Relaxed structures from a DFT study of Li on Bi's site in Bi2Se3 (R-3m)

They can include metastable forms and reference structures, such as a clean host or a free molecule. Learned potentials proposed many of the starting structures, and made any amorphous part.

A periodic cell (Bi37LiSe57, charge +1, atomic moments summing to 0.7 μB), relaxed in r2SCAN+rVV10 with forces of up to 0.13 eV/Å left:
95
Lattice="-4.1447 9.5717 -9.76 -14.5063 3.5894 0 -4.1447 11.9646 9.76" pbc="T T T"
Se -4.144 9.566 -9.746
Bi -8.284 11.897 -7.877
Bi -16.572 11.989 -7.807
Bi -12.418 11.998 -7.827
Se -4.143 7.188 -6.254
Se -14.486 10.788 -6.261
Se -10.357 10.757 -6.279
Se -6.219 10.766 -6.269
Se -8.301 14.244 -6.3
Se -16.56 14.381 -6.256
Se -12.377 14.403 -6.272
Se -10.368 5.977 -3.474
Se -6.228 5.987 -3.491
Se -16.565 9.574 -3.487
Se -12.422 9.557 -3.47
Se -8.291 9.577 -3.47
Se -4.129 9.574 -3.488
Se -14.466 13.132 -3.491
Se -6.229 13.164 -3.461
Se -12.413 16.733 -3.495
Se -16.576 16.755 -3.498
Se -10.37 13.131 -3.433
Se -8.337 16.663 -3.378
Bi -12.487 11.932 -1.97
Bi -12.445 19.106 -1.952
Bi -12.456 4.779 -1.91
Bi -8.283 4.771 -1.927
Bi -4.147 4.818 -1.931
Bi -10.337 8.329 -1.91
Bi -14.523 8.357 -1.913
Bi -6.217 8.384 -1.927
Bi -16.59 11.956 -1.904
Bi -8.243 11.953 -1.881
Bi -10.356 15.53 -1.889
Bi -18.648 15.551 -1.929
Bi -14.552 15.573 -1.927
Bi -8.313 19.144 -1.894
Bi -16.59 19.159 -1.932
Bi -6.228 15.528 -1.841
Se -4.13 7.115 -0.095
Se -14.495 17.955 -0.051
Se -10.36 3.596 0.014
Se -6.211 3.567 -0.022
Se -2.072 3.582 0.003
Se -12.432 7.175 0.014
Se -8.264 7.182 0
Se -14.523 10.761 0.035
Se -6.166 10.756 0.007
Se -8.349 14.345 0.047
Se -16.595 14.356 -0.014
Se -18.635 17.948 0.018
Se -10.398 17.936 0.026
Se -20.732 21.534 0.042
Se -16.585 21.54 0.013
Se -12.43 21.505 -0.028
Se -10.235 10.706 0.152
Se -12.577 14.268 0.169
Li -4.127 10.005 1.611
Bi -8.276 9.648 1.838
Bi -6.107 5.981 1.912
Bi -16.715 9.591 1.913
Bi -14.52 13.228 1.852
Bi -14.523 20.346 1.924
Bi -10.35 20.338 1.941
Bi -14.51 6.014 1.955
Bi -10.333 6.009 1.954
Bi -12.478 9.571 2.006
Bi -10.346 13.174 2.042
Bi -6.143 13.155 1.99
Bi -16.634 16.746 1.986
Bi -8.278 16.746 1.966
Bi -12.454 16.787 1.984
Bi -18.639 20.359 1.959
Se -5.435 8.343 3.377
Se -17.531 11.937 3.399
Se -18.638 15.554 3.428
Se -14.568 8.398 3.513
Se -10.329 8.405 3.476
Se -8.257 11.943 3.513
Se -12.49 11.977 3.505
Se -14.528 15.551 3.502
Se -10.383 15.583 3.54
Se -6.214 15.574 3.518
Se -16.564 19.164 3.51
Se -12.443 19.171 3.508
Se -6.184 10.731 6.246
Se -8.296 14.297 6.24
Se -10.383 10.745 6.25
Se -14.589 10.769 6.288
Se -16.607 14.335 6.287
Se -12.456 14.348 6.274
Se -18.647 17.956 6.275
Bi -10.352 13.142 7.799
Bi -6.244 13.134 7.775
Bi -14.532 13.158 7.836

A periodic cell (Bi37LiSe57, charge -2), relaxed in r2SCAN+rVV10:
95
Lattice="-4.1447 9.5717 -9.76 -14.5063 3.5894 0 -4.1447 11.9646 9.76" pbc="T T T"
Se -4.144 9.568 -9.75
Bi -16.59 11.959 -7.835
Bi -12.434 11.977 -7.836
Bi -8.296 11.986 -7.841
Se -4.148 7.167 -6.296
Se -14.507 10.774 -6.289
Se -10.36 10.778 -6.297
Se -6.223 10.775 -6.298
Se -16.589 14.355 -6.291
Se -12.43 14.362 -6.299
Se -8.285 14.381 -6.273
Se -10.358 5.987 -3.451
Se -12.433 9.58 -3.459
Se -4.14 9.578 -3.45
Se -10.352 13.164 -3.461
Se -12.454 16.741 -3.472
Se -8.274 16.758 -3.468
Se -6.208 5.991 -3.442
Se -16.577 9.583 -3.443
Se -8.277 9.577 -3.444
Se -14.521 13.169 -3.433
Se -6.205 13.16 -3.444
Se -16.582 16.739 -3.429
Bi -12.431 4.792 -1.913
Bi -8.269 4.791 -1.91
Bi -4.131 4.846 -1.856
Bi -14.499 8.378 -1.91
Bi -10.349 8.397 -1.912
Bi -6.184 8.394 -1.873
Bi -16.576 11.977 -1.876
Bi -12.399 11.984 -1.912
Bi -8.239 11.953 -1.864
Bi -18.642 15.54 -1.872
Bi -14.537 15.531 -1.852
Bi -10.371 15.545 -1.929
Bi -6.222 15.555 -1.913
Bi -16.56 19.145 -1.906
Bi -12.433 19.115 -1.931
Bi -8.295 19.145 -1.919
Se -10.365 3.584 0.003
Se -6.22 3.577 -0.003
Se -2.069 3.578 -0.003
Se -12.434 7.173 0
Se -8.291 7.172 0.003
Se -4.149 7.198 0.007
Se -14.5 10.765 0.003
Se -10.361 10.768 -0.007
Se -6.205 10.754 0.004
Se -16.597 14.341 0.021
Se -12.403 14.358 0.004
Se -8.295 14.369 -0.007
Se -18.649 17.951 0.012
Se -14.486 17.963 0.011
Se -10.362 17.951 0.013
Se -20.723 21.538 0.009
Se -16.578 21.533 0.011
Se -12.429 21.541 0.012
Bi -14.519 5.998 1.922
Bi -10.362 5.979 1.938
Bi -12.417 9.562 1.931
Bi -10.354 13.129 1.921
Bi -12.465 16.719 1.919
Bi -8.291 16.718 1.919
Bi -18.659 20.331 1.94
Bi -14.53 20.323 1.925
Bi -10.375 20.328 1.918
Bi -6.188 6.075 1.968
Bi -8.195 9.542 1.968
Bi -16.6 9.658 1.958
Bi -14.595 13.117 1.961
Bi -6.161 13.083 1.958
Bi -16.66 16.671 1.965
Li -4.14 9.554 2.153
Se -6.158 8.402 3.432
Se -16.629 11.991 3.411
Se -18.656 15.472 3.404
Se -14.501 8.386 3.463
Se -10.348 8.367 3.466
Se -8.266 11.941 3.488
Se -12.423 11.95 3.463
Se -14.524 15.53 3.482
Se -10.363 15.53 3.462
Se -6.215 15.536 3.467
Se -16.585 19.133 3.471
Se -12.441 19.129 3.464
Se -14.495 10.763 6.312
Se -10.358 10.761 6.3
Se -6.208 10.77 6.297
Se -16.573 14.358 6.306
Se -12.429 14.355 6.305
Se -8.287 14.366 6.314
Se -18.647 17.954 6.302
Bi -14.495 13.158 7.849
Bi -6.224 13.177 7.847
Bi -10.336 13.175 7.851

A periodic cell (Bi19LiSe30, charge +2), relaxed in HSE06 with forces of up to 0.15 eV/Å left:
50
Lattice="-10.3616 3.5894 0 -4.1447 -4.7858 -9.76 -6.217 -5.9823 9.76" pbc="T T T"
Bi -8.281 -2.49 -7.809
Bi -12.349 -2.319 -7.815
Se -10.341 -3.596 -6.293
Se -6.182 -3.597 -6.296
Se -14.454 -3.517 -6.291
Se -12.361 0.046 -6.299
Se -12.428 -4.802 -3.465
Se -8.274 -4.792 -3.462
Se -14.481 -1.232 -3.493
Se -10.406 -1.221 -3.458
Se -6.204 -1.215 -3.475
Se -16.544 -4.754 -3.445
Bi -10.327 -5.968 -1.953
Bi -12.493 -2.403 -1.99
Bi -8.267 -2.418 -1.953
Bi -6.195 -5.975 -1.898
Bi -18.625 -5.87 -1.857
Bi -14.516 -5.874 -1.879
Bi -4.199 -2.409 -1.944
Bi -10.559 1.081 -1.865
Se -20.674 -7.142 -0.052
Se -6.21 -3.563 -0.053
Se -12.388 0.03 -0.081
Se -4.154 -0.007 -0.084
Se -16.57 -7.202 -0.027
Se -8.247 -7.169 0.013
Se -14.47 -3.566 -0.017
Se -12.41 -7.05 0.123
Se -10.265 -3.626 0.116
Se -8.412 -0.049 0.111
Li -4.37 -4.43 1.512
Bi -8.436 -4.655 1.832
Bi -10.31 -8.414 1.929
Bi -12.519 -4.952 1.921
Bi -16.485 -4.834 1.857
Bi -6.072 -1.254 1.949
Bi -10.185 -1.032 1.882
Bi -2.037 -1.209 1.959
Se -4.047 -2.506 3.282
Se -16.032 -2.37 3.278
Se -14.515 -6.112 3.446
Se -10.362 -5.961 3.412
Se -8.262 -2.33 3.428
Se -13.911 -2.626 4.167
Se -8.294 -7.158 6.291
Se -10.335 -3.613 6.305
Se -6.204 -3.569 6.294
Se -14.42 -3.521 6.264
Bi -12.216 -4.798 7.831
Bi -8.201 -4.835 7.807

A periodic cell (Bi19LiSe30, charge +1, net moment 1 μB), relaxed in HSE06:
50
Lattice="-10.3616 3.5894 0 -4.1447 -4.7858 -9.76 -6.217 -5.9823 9.76" pbc="T T T"
Bi -8.274 -2.485 -7.83
Bi -12.404 -2.305 -7.787
Se -10.349 -3.563 -6.297
Se -6.182 -3.574 -6.307
Se -14.48 -3.522 -6.273
Se -12.393 0.074 -6.305
Se -16.6 -4.787 -3.457
Se -12.433 -4.79 -3.454
Se -14.477 -1.216 -3.466
Se -8.287 -4.767 -3.448
Se -10.361 -1.211 -3.41
Se -6.224 -1.202 -3.437
Bi -10.363 -6.013 -1.953
Bi -12.48 -2.35 -1.962
Bi -18.681 -5.978 -1.888
Bi -6.234 -5.999 -1.902
Bi -14.529 -5.898 -1.921
Bi -8.26 -2.43 -1.913
Bi -4.143 -2.399 -1.896
Bi -10.431 1.179 -1.854
Se -14.517 -3.641 -0.076
Se -10.359 -10.729 -0.018
Se -12.425 -7.158 -0.005
Se -8.258 -7.166 -0.002
Se -16.58 -7.138 0.042
Se -6.18 -3.604 0.002
Se -12.491 -0.039 0.02
Se -4.131 -0.031 -0.023
Se -10.271 -3.644 0.113
Se -8.436 -0.02 0.131
Li -14.515 -0.687 1.576
Bi -16.488 -4.851 1.836
Bi -8.423 -4.658 1.817
Bi -10.344 -8.355 1.908
Bi -12.562 -4.906 1.859
Bi -10.255 -0.996 1.87
Bi -6.111 -1.229 1.967
Bi -2.111 -1.21 1.957
Se -13.363 -2.398 3.288
Se -14.516 -6.084 3.429
Se -10.4 -5.923 3.4
Se -4.123 -2.375 3.4
Se -8.294 -2.336 3.413
Se -15.617 -2.439 3.474
Se -8.271 -7.175 6.298
Se -10.433 -3.663 6.288
Se -6.236 -3.615 6.286
Se -14.53 -3.646 6.415
Bi -12.373 -4.793 7.811
Bi -8.289 -4.813 7.82

A periodic cell (Bi19LiSe30), relaxed in HSE06:
50
Lattice="-10.3616 3.5894 0 -4.1447 -4.7858 -9.76 -6.217 -5.9823 9.76" pbc="T T T"
Bi -8.272 -2.463 -7.855
Bi -12.401 -2.299 -7.797
Se -10.343 -3.563 -6.315
Se -6.192 -3.572 -6.313
Se -14.48 -3.536 -6.283
Se -12.399 0.081 -6.305
Se -14.468 -1.233 -3.456
Se -16.594 -4.792 -3.448
Se -12.427 -4.801 -3.436
Se -8.285 -4.787 -3.438
Se -10.366 -1.215 -3.407
Se -6.227 -1.219 -3.434
Bi -18.674 -5.999 -1.888
Bi -10.366 -6.03 -1.931
Bi -6.228 -6.005 -1.898
Bi -14.528 -5.918 -1.9
Bi -12.462 -2.353 -1.948
Bi -8.246 -2.441 -1.897
Bi -4.147 -2.382 -1.916
Bi -10.43 1.181 -1.854
Se -14.512 -3.649 -0.072
Se -10.36 -10.729 -0.02
Se -16.583 -7.177 0.009
Se -12.426 -7.177 -0.021
Se -8.252 -7.171 0.006
Se -6.18 -3.597 -0.012
Se -4.109 -0.051 -0.01
Se -12.487 -0.043 0.023
Se -10.262 -3.654 0.122
Se -8.459 -0.044 0.136
Li -14.501 -0.848 1.609
Bi -8.375 -4.663 1.824
Bi -10.35 -8.337 1.917
Bi -16.455 -4.752 1.895
Bi -12.584 -4.805 1.928
Bi -2.122 -1.215 1.948
Bi -10.318 -1.018 1.864
Bi -6.117 -1.245 1.963
Se -14.516 -6.093 3.44
Se -10.385 -5.909 3.406
Se -13.333 -2.459 3.369
Se -15.704 -2.43 3.385
Se -4.125 -2.406 3.381
Se -8.295 -2.347 3.41
Se -8.273 -7.183 6.297
Se -10.447 -3.661 6.298
Se -6.231 -3.617 6.29
Se -14.515 -3.659 6.422
Bi -12.401 -4.766 7.84
Bi -8.292 -4.795 7.833

A periodic cell (Bi19LiSe30, charge -2), relaxed in HSE06:
50
Lattice="-10.3616 3.5894 0 -4.1447 -4.7858 -9.76 -6.217 -5.9823 9.76" pbc="T T T"
Bi -12.445 -2.402 -7.861
Bi -8.294 -2.369 -7.851
Se -14.521 -3.602 -6.323
Se -10.352 -3.573 -6.335
Se -6.235 -3.579 -6.338
Se -12.445 0.009 -6.339
Se -16.583 -4.782 -3.439
Se -12.445 -4.785 -3.435
Se -8.294 -4.787 -3.423
Se -14.523 -1.201 -3.439
Se -10.376 -1.213 -3.413
Se -6.221 -1.222 -3.428
Bi -18.676 -6.002 -1.92
Bi -10.371 -5.975 -1.916
Bi -6.206 -5.979 -1.887
Bi -14.525 -5.934 -1.878
Bi -12.434 -2.383 -1.876
Bi -8.249 -2.407 -1.852
Bi -4.145 -2.402 -1.89
Bi -10.407 1.157 -1.865
Se -16.591 -7.195 -0.023
Se -12.441 -7.195 -0.027
Se -8.3 -7.183 -0.011
Se -14.519 -3.574 -0.013
Se -10.375 -3.589 -0.025
Se -6.193 -3.605 0.008
Se -12.468 -0.027 0.01
Se -8.285 0.017 -0.033
Se -4.144 0.015 -0.007
Bi -10.375 -8.372 1.912
Bi -16.556 -4.692 1.938
Bi -12.427 -4.695 1.939
Bi -6.161 -1.264 1.934
Bi -2.144 -1.265 1.928
Bi -10.418 -1.248 1.937
Bi -8.197 -4.822 1.95
Li -14.493 -1.179 1.954
Se -10.358 -5.974 3.431
Se -14.499 -5.937 3.448
Se -6.141 -5.943 3.358
Se -4.142 -2.451 3.353
Se -12.473 -2.353 3.355
Se -8.26 -2.407 3.452
Se -8.311 -7.207 6.325
Se -14.53 -3.597 6.311
Se -10.365 -3.594 6.315
Se -6.223 -3.593 6.304
Bi -12.464 -4.769 7.837
Bi -8.318 -4.774 7.829
Se -16.564 -2.384 9.74

A periodic cell (Bi19LiSe30, charge -1, net moment 1 μB), relaxed in HSE06:
50
Lattice="-10.3616 3.5894 0 -4.1447 -4.7858 -9.76 -6.217 -5.9823 9.76" pbc="T T T"
Bi -12.455 -2.391 -7.866
Bi -8.303 -2.362 -7.861
Se -14.537 -3.59 -6.311
Se -10.37 -3.565 -6.329
Se -6.251 -3.562 -6.333
Se -12.46 0.012 -6.343
Se -16.585 -4.771 -3.465
Se -12.446 -4.771 -3.456
Se -8.297 -4.793 -3.437
Se -14.528 -1.201 -3.442
Se -10.38 -1.222 -3.416
Se -6.201 -1.241 -3.433
Bi -18.661 -5.999 -1.94
Bi -10.367 -5.973 -1.93
Bi -6.205 -5.977 -1.893
Bi -14.514 -5.926 -1.894
Bi -12.428 -2.386 -1.884
Bi -8.24 -2.421 -1.852
Bi -4.139 -2.413 -1.886
Bi -10.403 1.145 -1.865
Se -16.608 -7.204 -0.042
Se -12.459 -7.202 -0.042
Se -8.317 -7.187 -0.021
Se -14.531 -3.613 -0.03
Se -10.373 -3.581 -0.021
Se -6.196 -3.594 0.01
Se -12.422 -0.001 0.015
Se -8.267 0.022 -0.033
Se -4.141 0.013 -0.003
Bi -10.377 -8.361 1.904
Bi -16.559 -4.691 1.933
Bi -12.431 -4.701 1.936
Bi -6.174 -1.256 1.945
Bi -10.42 -1.243 1.947
Bi -2.143 -1.244 1.934
Bi -8.202 -4.825 1.95
Li -14.504 -1.181 2.149
Se -10.361 -5.971 3.431
Se -6.168 -5.964 3.383
Se -14.507 -5.935 3.446
Se -12.452 -2.361 3.377
Se -4.147 -2.421 3.383
Se -8.264 -2.408 3.468
Se -8.303 -7.223 6.313
Se -14.496 -3.599 6.293
Se -10.343 -3.615 6.285
Se -6.226 -3.588 6.275
Bi -12.445 -4.775 7.822
Bi -8.31 -4.787 7.813
Se -16.568 -2.388 9.735

A periodic cell (Bi19LiSe30, charge +2), relaxed in DD-RSH-CAM:
50
Lattice="-10.3616 3.5894 0 -4.1447 -4.7858 -9.76 -6.217 -5.9823 9.76" pbc="T T T"
Bi -8.275 -2.483 -7.803
Bi -12.352 -2.326 -7.808
Se -10.338 -3.596 -6.278
Se -6.181 -3.598 -6.279
Se -14.457 -3.523 -6.274
Se -12.36 0.049 -6.287
Se -16.545 -4.759 -3.455
Se -12.43 -4.805 -3.481
Se -8.276 -4.793 -3.474
Se -14.481 -1.234 -3.509
Se -10.404 -1.221 -3.471
Se -6.203 -1.213 -3.49
Bi -10.33 -5.971 -1.958
Bi -12.49 -2.405 -1.994
Bi -8.267 -2.416 -1.958
Bi -4.195 -2.41 -1.952
Bi -6.195 -5.974 -1.904
Bi -18.626 -5.876 -1.86
Bi -14.514 -5.88 -1.884
Bi -10.546 1.084 -1.868
Se -6.21 -3.563 -0.054
Se -12.389 0.028 -0.081
Se -4.15 -0.008 -0.081
Se -16.57 -7.203 -0.022
Se -8.25 -7.168 0.014
Se -20.68 -7.145 -0.049
Se -14.468 -3.56 -0.02
Se -12.409 -7.049 0.123
Se -10.265 -3.627 0.116
Se -8.411 -0.053 0.115
Li -4.366 -4.428 1.507
Bi -8.422 -4.661 1.84
Bi -10.314 -8.409 1.934
Bi -12.521 -4.933 1.931
Bi -16.486 -4.83 1.862
Bi -10.196 -1.039 1.886
Bi -6.078 -1.256 1.957
Bi -2.036 -1.21 1.967
Se -4.047 -2.518 3.291
Se -16.034 -2.354 3.274
Se -10.361 -5.954 3.422
Se -8.269 -2.333 3.442
Se -14.514 -6.103 3.461
Se -13.91 -2.614 4.161
Se -8.287 -7.159 6.282
Se -10.342 -3.613 6.293
Se -6.202 -3.575 6.279
Se -14.417 -3.532 6.261
Bi -12.225 -4.801 7.833
Bi -8.205 -4.828 7.803

A periodic cell (Bi19LiSe30, charge +1, net moment 1 μB), relaxed in DD-RSH-CAM:
50
Lattice="-10.3616 3.5894 0 -4.1447 -4.7858 -9.76 -6.217 -5.9823 9.76" pbc="T T T"
Bi -8.274 -2.476 -7.825
Bi -12.404 -2.307 -7.782
Se -10.348 -3.563 -6.282
Se -6.183 -3.572 -6.291
Se -14.484 -3.527 -6.261
Se -12.391 0.082 -6.294
Se -16.602 -4.789 -3.47
Se -12.438 -4.794 -3.47
Se -8.289 -4.768 -3.461
Se -14.475 -1.218 -3.481
Se -6.226 -1.2 -3.452
Se -10.359 -1.212 -3.423
Bi -10.365 -6.013 -1.959
Bi -12.478 -2.356 -1.967
Bi -18.68 -5.981 -1.893
Bi -6.232 -5.997 -1.909
Bi -14.531 -5.905 -1.924
Bi -8.261 -2.429 -1.916
Bi -4.144 -2.399 -1.907
Bi -10.433 1.176 -1.853
Se -14.517 -3.637 -0.08
Se -10.361 -10.731 -0.016
Se -12.426 -7.157 -0.007
Se -8.259 -7.167 -0.003
Se -16.58 -7.14 0.043
Se -6.178 -3.603 0
Se -12.498 -0.042 0.018
Se -4.133 -0.03 -0.025
Se -10.266 -3.646 0.114
Se -8.435 -0.021 0.133
Li -14.518 -0.699 1.581
Bi -8.407 -4.666 1.825
Bi -10.346 -8.352 1.912
Bi -12.559 -4.885 1.869
Bi -16.485 -4.832 1.85
Bi -10.267 -1.008 1.873
Bi -6.118 -1.228 1.973
Bi -2.111 -1.211 1.964
Se -13.349 -2.388 3.296
Se -14.514 -6.076 3.445
Se -10.395 -5.918 3.41
Se -4.127 -2.386 3.406
Se -8.298 -2.341 3.426
Se -15.612 -2.44 3.5
Se -8.267 -7.175 6.285
Se -10.434 -3.663 6.275
Se -6.233 -3.618 6.271
Se -14.536 -3.653 6.399
Bi -12.376 -4.793 7.809
Bi -8.287 -4.807 7.815

A periodic cell (Bi19LiSe30), relaxed in DD-RSH-CAM:
50
Lattice="-10.3616 3.5894 0 -4.1447 -4.7858 -9.76 -6.217 -5.9823 9.76" pbc="T T T"
Bi -8.273 -2.453 -7.849
Bi -12.404 -2.307 -7.797
Se -10.345 -3.568 -6.311
Se -6.194 -3.574 -6.307
Se -14.478 -3.546 -6.274
Se -12.394 0.085 -6.304
Se -14.466 -1.24 -3.465
Se -16.595 -4.792 -3.449
Se -12.437 -4.803 -3.443
Se -8.286 -4.789 -3.442
Se -10.365 -1.216 -3.41
Se -6.227 -1.213 -3.436
Bi -18.671 -6.006 -1.891
Bi -10.367 -6.023 -1.935
Bi -6.224 -5.998 -1.902
Bi -14.532 -5.928 -1.9
Bi -12.458 -2.359 -1.947
Bi -8.251 -2.439 -1.895
Bi -4.148 -2.39 -1.924
Bi -10.425 1.179 -1.85
Se -14.507 -3.637 -0.073
Se -10.365 -10.726 -0.018
Se -16.583 -7.176 0.016
Se -12.426 -7.174 -0.019
Se -8.254 -7.171 0.006
Se -6.18 -3.594 -0.016
Se -12.491 -0.046 0.019
Se -4.11 -0.049 -0.01
Se -10.263 -3.656 0.122
Se -8.452 -0.046 0.138
Li -14.503 -0.846 1.606
Bi -8.357 -4.667 1.823
Bi -10.352 -8.339 1.922
Bi -16.452 -4.754 1.896
Bi -12.577 -4.801 1.926
Bi -10.333 -1.03 1.86
Bi -6.122 -1.246 1.966
Bi -2.115 -1.222 1.954
Se -14.511 -6.079 3.45
Se -10.377 -5.902 3.402
Se -13.333 -2.452 3.374
Se -15.706 -2.419 3.393
Se -4.126 -2.407 3.385
Se -8.303 -2.346 3.408
Se -8.272 -7.18 6.295
Se -10.449 -3.659 6.294
Se -6.226 -3.621 6.29
Se -14.517 -3.664 6.41
Bi -12.409 -4.765 7.844
Bi -8.291 -4.79 7.827

A periodic cell (Bi19LiSe30, charge -2), relaxed in DD-RSH-CAM:
50
Lattice="-10.3616 3.5894 0 -4.1447 -4.7858 -9.76 -6.217 -5.9823 9.76" pbc="T T T"
Bi -12.447 -2.403 -7.857
Bi -8.293 -2.368 -7.85
Se -14.52 -3.598 -6.307
Se -10.353 -3.571 -6.325
Se -6.23 -3.577 -6.328
Se -12.442 0.009 -6.327
Se -16.586 -4.784 -3.452
Se -12.447 -4.791 -3.452
Se -14.522 -1.202 -3.453
Se -8.294 -4.788 -3.435
Se -10.372 -1.217 -3.422
Se -6.216 -1.216 -3.439
Bi -18.678 -6.001 -1.924
Bi -10.371 -5.977 -1.922
Bi -6.207 -5.977 -1.894
Bi -14.525 -5.94 -1.883
Bi -12.44 -2.387 -1.886
Bi -8.249 -2.407 -1.858
Bi -4.145 -2.403 -1.892
Bi -10.406 1.159 -1.869
Se -16.592 -7.189 -0.017
Se -12.439 -7.189 -0.022
Se -8.297 -7.181 -0.01
Se -14.52 -3.575 -0.014
Se -10.373 -3.589 -0.019
Se -6.192 -3.606 0.012
Se -12.471 -0.031 0.014
Se -8.282 0.012 -0.024
Se -4.146 0.013 -0.005
Bi -10.372 -8.373 1.912
Bi -16.559 -4.699 1.943
Bi -12.434 -4.702 1.941
Bi -6.165 -1.259 1.939
Bi -2.138 -1.259 1.933
Li -14.495 -1.177 1.946
Bi -10.41 -1.242 1.943
Bi -8.204 -4.82 1.955
Se -10.361 -5.972 3.441
Se -6.136 -5.939 3.368
Se -4.14 -2.454 3.365
Se -12.476 -2.349 3.361
Se -14.5 -5.939 3.463
Se -8.262 -2.405 3.462
Se -8.309 -7.205 6.313
Se -14.537 -3.602 6.299
Se -10.363 -3.592 6.301
Se -6.224 -3.594 6.289
Bi -12.461 -4.767 7.834
Bi -8.313 -4.776 7.828
Se -16.57 -2.388 9.744

A periodic cell (Bi19LiSe30, charge -1, net moment 1 μB), relaxed in DD-RSH-CAM:
50
Lattice="-10.3616 3.5894 0 -4.1447 -4.7858 -9.76 -6.217 -5.9823 9.76" pbc="T T T"
Bi -12.456 -2.392 -7.86
Bi -8.303 -2.361 -7.855
Se -14.536 -3.59 -6.295
Se -10.369 -3.564 -6.315
Se -6.252 -3.561 -6.319
Se -12.46 0.014 -6.329
Se -16.585 -4.772 -3.48
Se -12.446 -4.772 -3.472
Se -8.297 -4.794 -3.451
Se -14.529 -1.203 -3.458
Se -10.381 -1.223 -3.43
Se -6.202 -1.242 -3.445
Bi -18.662 -5.999 -1.946
Bi -10.367 -5.972 -1.937
Bi -6.205 -5.976 -1.899
Bi -14.515 -5.928 -1.901
Bi -12.429 -2.386 -1.889
Bi -8.241 -2.421 -1.857
Bi -4.139 -2.414 -1.891
Bi -10.402 1.145 -1.87
Se -16.608 -7.203 -0.041
Se -12.459 -7.201 -0.042
Se -8.317 -7.187 -0.021
Se -14.531 -3.611 -0.031
Se -10.373 -3.582 -0.02
Se -6.193 -3.595 0.01
Se -12.425 -0.002 0.015
Se -8.267 0.021 -0.031
Se -4.141 0.013 -0.002
Bi -10.377 -8.36 1.91
Bi -16.559 -4.69 1.939
Bi -12.433 -4.7 1.941
Bi -2.142 -1.245 1.94
Bi -8.201 -4.823 1.956
Bi -6.174 -1.257 1.95
Bi -10.42 -1.242 1.953
Li -14.504 -1.181 2.154
Se -10.361 -5.968 3.445
Se -6.163 -5.96 3.395
Se -12.455 -2.359 3.39
Se -4.145 -2.425 3.395
Se -14.508 -5.933 3.462
Se -8.264 -2.407 3.482
Se -8.303 -7.224 6.3
Se -14.497 -3.6 6.279
Se -10.343 -3.615 6.272
Se -6.225 -3.588 6.261
Bi -12.446 -4.775 7.817
Bi -8.309 -4.787 7.807
Se -16.569 -2.388 9.736
